Computed values

crystal	symmetry	case	experiment	theory	result
InN2Sc	R-3m, No. 166	-1% biaxial strain in the (0001) plane	-	PBEsol	cell length a 3.201 Å; unit-cell parameter c 31.55 Å; density ρ 6.681 g/cm^3; ⟨dNN⟩ 2.255 Å; minimum first-shell distance around N 2.222 Å; first-shell N bond distance (max.) 2.301 Å
Co7Ni	Pmm2, No. 25	+1.5% biaxial strain in the (001) plane	-	r2SCAN	cell length a 4.061 Å; unit-cell parameter b 5.023 Å; unit-cell parameter c 4.221 Å; density ρ 9.089 g/cm^3; ⟨dNN⟩ 2.447 Å; minimum first-shell distance around Ni 2.451 Å
In3N8Sc5	Pmm2, No. 25	+0.8% uniaxial strain along [010]	-	PBE	cell length a 3.253 Å; unit-cell parameter b 9.268 Å; unit-cell parameter c 6.447 Å; density ρ 5.820 g/cm^3; ⟨dNN⟩ 2.259 Å; minimum first-shell distance around N 2.213 Å
Al8Cu2PtRu	C222, No. 21	-	-	r2SCAN	cell length a 5.004 Å; unit-cell parameter b 8.493 Å; unit-cell parameter c 8.524 Å; density ρ 5.859 g/cm^3; ⟨dNN⟩ 2.535 Å; minimum first-shell distance around Al 2.531 Å
PtNi3GeSi3	Pm	-0.8% biaxial strain in the (001) plane	-	PBE	cell length a 5.296 Å; unit-cell parameter b 3.428 Å; unit-cell parameter c 5.884 Å; density ρ 8.210 g/cm^3; ⟨dNN⟩ 2.340 Å; minimum first-shell distance around Si 2.333 Å
Cu2GeSiSr2	Pmm2, No. 25	-	-	PBEsol	cell length a 4.102 Å; unit-cell parameter b 4.608 Å; unit-cell parameter c 7.101 Å; density ρ 4.986 g/cm^3; ⟨dNN⟩ 2.658 Å
Sr3ZrHf2O9	P4/mmm	-1.5% biaxial strain in the (110) plane	-	r2SCAN	cell length a 4.112 Å; unit-cell parameter c 12.18 Å; density ρ 6.899 g/cm^3; ⟨dNN⟩ 2.206 Å; minimum first-shell distance around Sr 2.870 Å; first-shell Sr bond distance (max.) 2.944 Å
Ti2Mo2CN	I-4m2	-	-	PBEsol	cell length a 4.200 Å; unit-cell parameter c 8.424 Å; density ρ 7.010 g/cm^3; ⟨dNN⟩ 2.015 Å
zirconium disulphide	P-3m1, No. 164	-1% biaxial strain in the (0001) plane	unstrained ZrS2 (CdI2 type, P-3m1): a = 3.68, c = 5.85 Å; unstrained ZrS2 (hexagonal, P-3m1): density 3.87 g/cm³	PBE+D3(BJ)	cell length a 3.597 Å; unit-cell parameter c 5.739 Å; density ρ 4.011 g/cm^3; ⟨dNN⟩ 2.549 Å; minimum first-shell distance around Zr 2.549 Å; first-shell Zr bond distance (max.) 2.549 Å
1T-Li2MnO2	-	+1.5% uniaxial strain along [0001]	unstrained Li2MnO2 (P-3m1): a = 3.195, c = 5.303 Å (diffraction)	PBEsol	cell length a 3.157 Å; unit-cell parameter c 5.312 Å; density ρ 3.650 g/cm^3; ⟨dNN⟩ 1.994 Å; minimum first-shell distance around Li 1.933 Å; first-shell Li bond distance (max.) 2.069 Å
B3Ga2InN6	P3m1, No. 156	at 1.5 GPa	-	PBE	cell length a 2.949 Å; unit-cell parameter c 14.87 Å; density ρ 5.497 g/cm^3; ⟨dNN⟩ 1.689 Å; minimum first-shell distance around In 2.043 Å; first-shell In bond distance (max.) 2.113 Å
HgPNI2	Amm2	at 1 GPa	-	rev-vdW-DF2	cell length a 3.928 Å; unit-cell parameter b 10.51 Å; unit-cell parameter c 7.046 Å; density ρ 5.703 g/cm^3; ⟨dNN⟩ 2.237 Å; minimum first-shell distance around I 3.014 Å
HfNb2Si4Ta	Pmmm, No. 47	at 20 GPa	-	PBE	cell length a 3.531 Å; unit-cell parameter b 4.471 Å; unit-cell parameter c 7.418 Å; density ρ 9.324 g/cm^3; ⟨dNN⟩ 2.553 Å; minimum first-shell distance around Si 2.540 Å
HfS5SeSn2	-	two-dimensional crystal	-	r2SCAN	cell length a 3.682 Å; unit-cell parameter b 19.27 Å; ⟨dNN⟩ 2.567 Å; geometric thickness (center to center of the outermost atoms) 3.112 Å; minimum first-shell distance around Se 2.659 Å; first-shell Se bond distance (max.) 2.754 Å
CoIn2Ni	P4/mmm, No. 123	-	-	LDA	cell length a 3.041 Å; unit-cell parameter c 6.184 Å; density ρ 10.09 g/cm^3; ⟨dNN⟩ 2.645 Å; minimum first-shell distance around Co 2.642 Å; first-shell Co bond distance (max.) 2.642 Å
Ru3Si3VZr2	Amm2, No. 38	+1.5% uniaxial strain along [001]	-	PBEsol	cell length a 3.601 Å; unit-cell parameter b 11.09 Å; unit-cell parameter c 6.720 Å; density ρ 7.682 g/cm^3; ⟨dNN⟩ 2.513 Å; minimum first-shell distance around Si 2.372 Å
Ge9Si	Imm2, No. 44	-1.5% biaxial strain in the (100) plane	-	PBEsol	cell length a 4.041 Å; unit-cell parameter b 19.71 Å; unit-cell parameter c 5.564 Å; density ρ 5.110 g/cm^3; ⟨dNN⟩ 2.416 Å; minimum first-shell distance around Si 2.384 Å
Al2N5Sc3	C2/m, No. 12	+3% biaxial strain in the (100) plane	-	r2SCAN	cell length a 10.24 Å; unit-cell parameter b 3.172 Å; unit-cell parameter c 7.754 Å; density ρ 4.000 g/cm^3; ⟨dNN⟩ 2.074 Å; minimum first-shell distance around N 2.025 Å
NbPdS6Ta	-	two-dimensional crystal	-	PBE	cell length a 3.282 Å; unit-cell parameter b 18.28 Å; ⟨dNN⟩ 2.413 Å; geometric thickness (center to center of the outermost atoms) 3.650 Å; minimum first-shell distance around S 2.345 Å; first-shell S bond distance (max.) 2.626 Å
BaTe6Zr	Amm2, No. 38	+1.5% biaxial strain in the (001) plane	-	PBE+D3(BJ)	cell length a 4.376 Å; unit-cell parameter b 4.390 Å; unit-cell parameter c 25.89 Å; density ρ 6.637 g/cm^3; ⟨dNN⟩ 3.116 Å; minimum first-shell distance around Zr 2.927 Å
A-site-ordered spinel Cr4CuGaS8	-	-	a = 9.92 Å (A-site-ordered spinel (breathing pyrochlore), 300 K, synchrotron powder XRD)	PBE	cell length a 9.976 Å; density ρ 3.999 g/cm^3; ⟨dNN⟩ 2.334 Å
CdHg2Te3	Imm2, No. 44	+2.4% biaxial strain in the (001) plane	-	PBEsol	cell length a 4.721 Å; unit-cell parameter b 14.14 Å; unit-cell parameter c 6.278 Å; density ρ 7.102 g/cm^3; ⟨dNN⟩ 2.831 Å; minimum first-shell distance around Cd 2.829 Å
O9Pb3SiTi2	P4/mmm, No. 123	at 5 GPa	-	PBEsol	cell length a 3.850 Å; unit-cell parameter c 11.34 Å; density ρ 8.793 g/cm^3; ⟨dNN⟩ 2.033 Å; minimum first-shell distance around Si 1.722 Å; first-shell Si bond distance (max.) 1.925 Å
GeO4Si	C2/m, No. 12	-	-	PBEsol	cell length a 8.617 Å; unit-cell parameter b 5.568 Å; unit-cell parameter c 8.644 Å; density ρ 5.277 g/cm^3; ⟨dNN⟩ 1.807 Å; conventional-cell β 90.19 degrees
Si2TiZr	Pmn21, No. 31	+1.2% biaxial strain in the (001) plane	-	PBE	cell length a 3.773 Å; unit-cell parameter b 6.851 Å; unit-cell parameter c 5.151 Å; density ρ 4.871 g/cm^3; ⟨dNN⟩ 2.561 Å; minimum first-shell distance around Si 2.462 Å
GaLi2	Cmcm, No. 63	+1.5% biaxial strain in the (010) plane	GaLi2 (Cmcm): a = 4.562, b = 9.542, c = 4.364 Å (X-ray diffraction, on the paper's own axes)	r2SCAN	cell length a 4.573 Å; unit-cell parameter c 4.374 Å; density ρ 2.999 g/cm^3; first-shell Li bond distance (max.) 3.252 Å
CdZrO3	R3c	-	-	PBEsol	cell length a 5.548 Å; unit-cell parameter c 14.48 Å; density ρ 6.494 g/cm^3; ⟨dNN⟩ 2.088 Å; minimum first-shell distance around Cd 2.221 Å; first-shell Cd bond distance (max.) 2.508 Å
MoS2Te2W	P3m1, No. 156	-	-	PBE+D3(BJ)	cell length a 3.320 Å; unit-cell parameter c 12.96 Å; density ρ 8.043 g/cm^3; ⟨dNN⟩ 2.519 Å; minimum first-shell distance around Mo 2.420 Å; first-shell Mo bond distance (max.) 2.707 Å
Cs2GaI6Li	P4/mmm, No. 123	-	-	PBEsol	cell length a 5.753 Å; unit-cell parameter c 11.56 Å; density ρ 4.789 g/cm^3; ⟨dNN⟩ 3.025 Å
Pt2Si2VZr	Pmn21, No. 31	no spin	-	PBE	cell length a 3.844 Å; unit-cell parameter b 6.464 Å; unit-cell parameter c 7.444 Å; density ρ 10.57 g/cm^3; ⟨dNN⟩ 2.501 Å
WS2	-	sheet	-	PBE	cell length a 3.187 Å; ⟨dNN⟩ 2.420 Å; geometric thickness (center to center of the outermost atoms) 3.143 Å; minimum first-shell distance around S 2.420 Å; first-shell S bond distance (max.) 2.420 Å
TaNb4N5	R-3m	at 12 GPa	-	PBE	cell length a 3.094 Å; unit-cell parameter c 37.68 Å; density ρ 9.926 g/cm^3; ⟨dNN⟩ 2.177 Å